Computed values

(010)-oriented orthorhombic Co2FeMn surface (Imm2), 8.0 Å film; PBEsol; spin polarization near the Fermi level: -24.26 %; highest spin magnetic moment among all atomic sites: 3.212 μ_B
(001)-oriented monoclinic Au4Pd surface (C2/m), 18.0 Å film; PET-OMat-S (machine-learned potential); surface energy: 0.87 J m-2
NiRuSi2, (110) thin film, about 8 Å thick, with V for the outermost Ru; LDA; electronic DOS in a window of about ±0.2 eV centered on the Fermi energy: 0.594 states/eV per atom; spin polarization near the Fermi level: 8.75 %; highest spin magnetic moment among all atomic sites: 1.115 μ_B
monoclinic Mg2SiGeO6 (Cm); r2SCAN; calculated Eg: 4.12 eV
gray antimony (Sb), (0001) surface plane, 18.4 Å film; LDA; work function: 4.47 eV [lab value: Sb (rhombohedral, R-3m): work function = 4.55 eV]
triclinic Ge2SnSiO8 (P1); MACE-MPA-0 (machine-learned potential); K0: 26 GPa
KMgP (Cmme), Ba substituting for K, under -4.5% of biaxial strain in the (110) plane (on the ordered crystal's own axes), 1 in 8; PBEsol; substitution energy E_sub: 0.32 eV
YScIn2N4 (P2/m); SevenNet-l3i5 (machine-learned potential); formation energy from the elements: -0.79 eV atom⁻¹
(10-10)-oriented wurtzite GaP surface, 13.3 Å film; PBE; E_vac − E_CBM: 3.87 eV [lab value: GaP (cubic, F-43m): electron affinity = 4 eV]
monoclinic BiSb3Te6 (Cm); PBE+D3(BJ); calculated Eg: 0.00 eV [lab value: BiSb3Te6 (alloy, R-3m): band gap = 0.17 eV (FTIR absorption edge)]
monoclinic Bi2AuAgK4 (C2/m); PBE (remark: doubtful); average high-frequency dielectric constant: 8.984; mean long-wavelength refractive index: 2.997
monoclinic Al3In2As5 (C2); MACE-MPA-0 (machine-learned potential); V/N: 25.6 Å^3/atom
(11-20)-oriented trigonal ZnHgCdS3 surface (P3m1), 6.0 Å film; PBE; valence band maximum below the vacuum level: 5.83 eV
BiSrS2F, Vac_S (q = 0) center (5-fold site) in a sheet, 20-atom cell; PBEsol (remark: doubtful); work function: 4.18 eV
trigonal WSSe (P3m1), As_S center (site 1 of 4), 1 in 16; PET-OMAD-S+D3(BJ) (machine-learned potential); substitution energy E_sub: 1.71 eV
(100)-oriented tetragonal SnNiAg2 surface (P4/nmm), 4.2 Å film; LDA; work function: 4.60 eV
(010)-oriented orthorhombic PbCsBr3 surface, 6.8 Å film; PBEsol; average nearest-neighbor distance ⟨dNN⟩: 2.980 Å; slab thickness d between the centres of the outermost atoms: 7.108 Å; closest atom–atom distance: 2.784 Å
monoclinic AlGaInN3 (P2_1); LDA; mh* (harmonic average over directions): 0.488 m_e
trigonal W2SSe3 (P-3m1), Vac_W (q = 0) center (next to 6 Se), 36-atom cell; rev-vdW-DF2 (remark: doubtful); total spin magnetic moment of the cell: 0.316 μ_B; highest spin magnetic moment among all atomic sites: 0.034 μ_B
HfZrO4 (P21), (100) surface, 15.1 Å film; PBEsol; average nearest-neighbor distance ⟨dNN⟩: 2.050 Å; slab thickness d between the centres of the outermost atoms: 14.31 Å; closest atom–atom distance: 1.940 Å
monoclinic Sn2SSe3 (Pm), two-dimensional structure, 1 layer; PET-MAD-S 1.6+D3(BJ) (machine-learned potential); cleaving energy: 0.30 J m-2
monoclinic ZrO2 (P21/c); r2SCAN (remark: doubtful: it includes the strain energy of another functional's geometry); formation energy from the elements: -3.80 eV atom⁻¹ [lab value: formation enthalpy = -258.5 kcal/mol (monoclinic, 298 K)]
monoclinic TlGeF3 (P2_1/m), two-dimensional structure, 2 layers; rev-vdW-DF2; mh* (harmonic average over directions): 1.119 m_e
hexagonal V2SiN2S2 (P-6m2), O_N center (3-fold site), under -2.4% of biaxial strain in the (0001) plane (on the ordered crystal's own axes), 1 in 8; PBE; cell length a: 2.948 Å; unit-cell edge length c: 10.30 Å; mean dopant–neighbour distance over the 3 closest atoms: 1.740 Å; change in cell volume per atom: -1.467 %